Computed values

Cd3Se2Te (P3m1), +3% biaxial strain in the (0001) plane | DFT (LDA) | lowest optical phonon at the zone centre (negative if imaginary): 28.27 cm⁻¹
tetragonal Cu2LiSbI6 (#83) | SevenNet-l3i5+D3(BJ) (machine-learned potential) | formation energy: -0.17 eV/atom
trigonal GeBi2Sb2Se7 (#156), biaxial ε∥ = +0.5%, (0001) plane | rVV10 | volume: 28.3 Å³/atom
rhombohedral LiPO3 (lithium metaphosphate) (#160) | PBE+D3 | formation energy: -1.96 eV/atom; vs lab value: LiPO3 (monoclinic, P2/c): formation enthalpy -1254.8 kJ/mol, or -2.601 eV/atom (298 K)
BaS2 (C2/c) | HSE06@PBE | calculated band gap: 2.56 eV; vs lab value: BaS2 (C2/c): band gap 2.7 eV (film, 295 K, optical transmission)
Cu2ZnSnS4 (I-42m) | DFT-PBE | energy relative to the I-4 structure: 2.86 meV/atom
rhombohedral TiCdSnTe4 (#160) | rVV10 | volume: 31.0 Å³/atom
monoclinic Ge4SSe2Te (#6), biaxial ε∥ = +2%, (001) plane | rev-vdW-DF2 | hole mass (harmonic mean over directions): 0.487 m_e | energy relative to the unstrained cell: 4.725 meV/atom | mean in-plane stress, positive in tension: 1.543 GPa
hexagonal FeBC (#186), using the OsBC cell parameters | optB86b-vdW | net magnetic moment: 0.93 μB/atom
tetragonal BiScO3 (bismuth scandate) (#140) | DFT-PBE | lowest optical phonon at the zone centre (negative if imaginary): -205.9 cm⁻¹
Si5GeSb8 (Pm), +1% uniaxial strain along [100] | DFT-PBEsol | energy relative to the unstrained cell: 0.344 meV/atom | uniaxial stress, positive in tension: 0.349 GPa
orthorhombic ZrHf3N2 (#38), biaxial ε∥ = -0.75%, (100) plane | DFT-PBE | lattice constant a: 3.280 Å | lattice constant b: 7.496 Å | lattice constant c: 7.564 Å | density: 11.69 g/cm³ | mean distance to the nearest neighbour: 2.221 Å | shortest distance from N to its first shell of neighbours: 2.213 Å
orthorhombic V2O3 (vanadium(III) oxide) (#62), using the Ti2O3 cell parameters | TPSS | density of states within about 0.4 eV of the Fermi level: 0.548 states/eV per atom | spin polarisation near the Fermi level: 70.33 % | largest spin moment on one atom: 1.722 μB; vs lab value: unstrained V2O3 (phase not stated): ordered moment 1.2 μB (for V, antiferromagnetic insulating phase)
lonsdaleite silicon, biaxial ε∥ = -2.25%, (0001) plane | MACE-MPA-0 (machine-learned potential) | energy relative to the unstrained cell: 13.89 meV/atom | mean in-plane stress, positive in tension: -4.957 GPa
kagome Sn6Mn6Lu, antiferromagnetic order between adjacent (0001) planes | DFT-PBEsol | density of states within about 0.4 eV of the Fermi level: 0.718 states/eV per atom | largest spin moment on one atom: 2.495 μB; vs lab value: Sn6Mn6Lu (P6/mmm): ordered moment 2.15 μB (for Mn, 2 K, neutron diffraction)
monoclinic CuCrO2 (cuprous chromite) (#12) | PBE+U | net magnetic moment: 0.00 μB/atom
monoclinic Ge2SiC (#8) | DFT-PBEsol | formation energy: 0.46 eV/atom
monoclinic MoWSe2Te2 (#6), +2% axial strain in the [100] direction | rev-vdW-DF2 | volume: 23.6 Å³/atom
cubic perovskite magnesium metastannate | optB88-vdW | bulk modulus: 143 GPa
trigonal K3IBr2 (#164) | DFT-PBE | formation energy: -1.75 eV/atom
Zr3Co2Ni2Si5 (Pmm2) | MACE-MPA-0 (machine-learned potential) | formation energy: -0.50 eV/atom
InAlSTe2, sheet | PW91 (remark: doubtful: it includes the strain energy of another functional's geometry) | formation energy: -0.40 eV/atom
Ir (iridium) | DFT-PBE | elastic constant C44: 266.6 GPa | Poisson's ratio (Hill average): 0.233 | longitudinal speed of sound in a polycrystal: 5.463 km/s | transverse speed of sound in a polycrystal: 3.222 km/s | elastic Debye temperature: 436.8 K; vs lab value: C44 256 GPa (single crystal, 300 K), Poisson's ratio 0.26 (fcc, 293 K), longitudinal speed of sound 5.38 km/s (fcc, 293 K), transverse speed of sound 3042 m/s (polycrystal, 293 K), Debye temperature 425 K (fcc, 0 K)
tetragonal NbBa2YO6 (#123) | DFT-r2SCAN | volume: 15.3 Å³/atom; vs lab value: NbBa2YO6 (Fm-3m): volume 14.99 Å³/atom (diffraction)
orthorhombic Ni9Fe2Mn (#65), biaxial ε∥ = +1.6%, (001) plane | DFT-PBEsol | calculated band gap: 0.00 eV
NbW (Cmmm), -1.5% uniaxial strain along [010] | DFT-r2SCAN | calculated band gap: 0.00 eV
CdTiO3 (R3c) | PBEsol+U | calculated smallest direct gap: 2.452 eV; vs lab value: CdTiO3 (Pnma): band gap 2.8 eV (powder, diffuse reflectance)
WSiO4 (F-43m) | DFT-PBEsol (remark: doubtful: the cell is unstable against strain in DFT) | elastic constant C11: 75.26 GPa | elastic constant C12: 142.2 GPa | elastic constant C44: 11.66 GPa
rhombohedral Mg3Cd2S3Se2 (#160) | DFT-r2SCAN | formation energy: -1.25 eV/atom
PbSn (R-3m), -3% biaxial strain in the (10-10) plane | MACE-MPA-0 (machine-learned potential) | energy relative to the unstrained cell: 8.357 meV/atom | mean in-plane stress, positive in tension: -1.483 GPa
fluorite-type Sn2Pt, biaxial ε∥ = -0.8%, (001) plane | DFT-PBE | density of states within about 0.2 eV of the Fermi level: 0.367 states/eV per atom | mean Fermi velocity: 8.714 10⁵ m/s | energy relative to the unstrained cell: 0.963 meV/atom | mean in-plane stress, positive in tension: -0.934 GPa
tetragonal Ni2PrSb2 (#139) | r2SCAN+rVV10 (remark: not the ground state) | density of states within about 0.2 eV of the Fermi level: 1.348 states/eV per atom | spin polarisation near the Fermi level: 67.99 % | largest spin moment on one atom: 2.363 μB